| compound | space group | system | expt. | functional | remark | result |
|---|---|---|---|---|---|---|
| Co3Pt2Cu3 | P-4m2 | +2.25% uniaxial strain along [001] | - | DFT-PBEsol | - | unit-cell edge length a 3.611 Å; c 7.436 Å; theoretical density 12.98 g/cm3; ⟨dNN⟩ 2.553 Å; shortest center-to-vertex distance in the Pt coordination polyhedron 2.553 Å; maximum distance from Pt to its first-shell neighbors 2.626 Å |
| γ-Si3N4 | Fd-3m | -2.4% biaxial strain in the (001) plane | unstrained Si3N4 (P63/m): volume 10.39 Å³/atom (150 K, diffraction) | PET-OMat-S+D3(BJ) (machine-learned potential) | - | cell volume per atom 8.0 Å³/atom |
| monoclinic LiScBiNbO6 | Pm | - | - | WC | - | calculated energy band gap 2.77 eV |
| WPI | - | sheet | - | DFT-PBE | doubtful | DOS near EF (about ±0.2 eV) 0.513 states/eV per atom |